Hf4AgZnAl6 (space group C2/m, monoclinic) | LAK (remark: doubtful: it includes the strain energy of another functional's geometry) | E_form: -0.4 eV per atom
MnCo4Ni3 (space group P-4m2, tetragonal) | GGA-PBEsol | electronic DOS in a window of about ±0.2 eV centered on the Fermi energy: 0.906 states/eV per atom | spin polarisation near the Fermi level: -38.93 % | max. atomic spin moment m_s: 2.979 μ_B
NbVO5 (space group Cm), +2.25% shear strain between [010] and [100] | r²SCAN | strain-induced change in total energy: 0.498 meV/atom | shearing stress: 0.552 GPa
antifluorite Li2Te (space group Fm-3m) | GW (G0W0@PBE) | calculated smallest valence-to-conduction band gap at the same k-point: 4.549 eV
Ga4NPAs2 (space group I-4, tetragonal) | MACE-MPA-0+D3(BJ) (machine-learned potential) | average volume per atom: 19 Å^3/atom
cubic Ba2BiTaO6, -2% uniaxial strain along [001] | HSE06@PBE | calculated smallest valence-to-conduction band gap at the same k-point: 3.779 eV; vs experiment: Ba2BiTaO6 (R-3): band gap 3.2 eV (film, 40 nm, optical absorption)
Sc5N4P (space group R-3m, rhombohedral), +3% biaxial strain in the (11-20) plane | GGA-PBE (remark: doubtful) | strain-induced change in total energy: 21.69 meV/atom
In2GaAlO6 (space group P-6m2, hexagonal), -2.25% biaxial strain in the (0001) plane | GGA-PBE | strain perpendicular to the (0001) plane: 1.972 %
4H-SiC (space group P63mc), +3% uniaxial strain along [0001], other dimensions held | PET-OMAD-S (machine-learned potential) | strain-induced change in total energy: 14.59 meV/atom | tension-positive uniaxial stress: 14.63 GPa
DyNiSn (space group Pnma) | GGA-PBE | average volume per atom: 20 Å^3/atom; vs experiment: volume 20.26 Å³/atom (diffraction)
WMoS3Se (space group P3m1, trigonal), -1.2% biaxial strain in the (0001) plane | r2SCAN+D3(BJ) | lattice parameter along the a axis: 3.161 Å | c-axis lattice parameter: 12.60 Å | mass per unit volume: 6.931 g/cm3 | average nearest-neighbour interatomic distance: 2.416 Å | distance from sulfur to the closest atom in its first coordination shell: 2.390 Å | maximum first-shell S–neighbour separation r_max: 2.404 Å
Pb3CdS4 (space group Pmmm, orthorhombic), +1% biaxial strain in the (001) plane | SevenNet-0 (machine-learned potential) | strain-induced change in total energy: 1.406 meV/atom | mean in-plane stress σ_∥ (positive = tensile): 0.875 GPa
Mg4TeSe3 (space group R3m, rhombohedral), -2% biaxial strain in the (0001) plane | GGA-PBE | average volume per atom: 28 Å^3/atom
W2SSe3 (space group C2/m, monoclinic) | r2SCAN+D3(BJ) | calculated band-gap energy: 1.1 eV
Si5CGe4 (space group R3m), +1% biaxial strain in the (0001) plane | r2SCAN+SOC | calculated band-gap energy: 0.0 eV
epsilon-indium(II) selenide, +1% biaxial strain in the (0001) plane | CHGNet 0.3.0+D3(BJ) (machine-learned potential) | strain-induced change in total energy: 0.804 meV/atom | mean in-plane stress σ_∥ (positive = tensile): 0.353 GPa
spinel Y2MgSe4 | PET-OMAD-S (machine-learned potential) | average volume per atom: 27 Å^3/atom
NiZnSn2 (space group P-3m1, trigonal), at 7.5 GPa | GGA-PBEsol | lattice parameter along the a axis: 4.064 Å | c-axis lattice parameter: 4.866 Å | mass per unit volume: 8.623 g/cm3 | average nearest-neighbour interatomic distance: 2.501 Å | distance from nickel to the closest atom in its first coordination shell: 2.433 Å | maximum first-shell Ni–neighbour separation r_max: 2.568 Å
sodium magnesium trifluoride (space group Pnma, orthorhombic), +4.5% uniaxial strain along [100], other dimensions held | GGA-PBEsol | calculated band-gap energy: 6.6 eV
GaAl2N3 (space group P3m1, trigonal) | GGA-PBE | average volume per atom: 11 Å^3/atom
B2 ruthenium monoaluminide (space group Pm-3m, cubic), +0.5% biaxial strain in the (111) plane | PET-MAD-S 1.6 (machine-learned potential) | average volume per atom: 13 Å^3/atom; vs experiment: unstrained RuAl (Pm-3m): volume 13.39 Å³/atom (diffraction)
Sn5GeSi4 (space group R3m) | GGA-PBE | electronic DOS in a window of about ±0.2 eV centered on the Fermi energy: 0.178 states/eV per atom
YPb2Mn3O8 (space group P4/mmm, tetragonal) | PBE+U | average volume per atom: 13 Å^3/atom
GaInO3 (space group Cm, monoclinic) | LDA (remark: doubtful: it includes the strain energy of another functional's geometry) | E_form: -1.9 eV per atom
Si2CGe (space group P-6m2), at 4 GPa | HSE | calculated band-gap energy: 0.0 eV
HfZrSe4 (space group P-4m2, tetragonal) | r²SCAN | average volume per atom: 24 Å^3/atom
HfV2TiO8 (space group Pm, monoclinic), at 8 GPa | GGA-PBEsol | average volume per atom: 10 Å^3/atom
orthorhombic tridymite (silicon(IV) oxide) (space group C2221, orthorhombic) | BKS (force field) | average volume per atom: 15 Å^3/atom; vs experiment: volume 15.08 Å³/atom (diffraction)
InGa3P2Sb2 (space group R3m, rhombohedral) | GGA-PBE | electronic DOS in a window of about ±0.2 eV centered on the Fermi energy: 0.043 states/eV per atom
SnGeSe2 (space group P4/mmm, tetragonal) | PET-MAD-S 1.6 (machine-learned potential) | average volume per atom: 25 Å^3/atom
Ag2TiMoO6 (space group P4/mmm, tetragonal) | GGA-PBE | E_form: -1.6 eV per atom
Sn2Ge2SSe2Te (space group Pm, monoclinic), at 1.5 GPa | rev-vdW-DF2 (remark: doubtful: the gap is so narrow that the bands may be inverted) | m_e*: 0.30 m0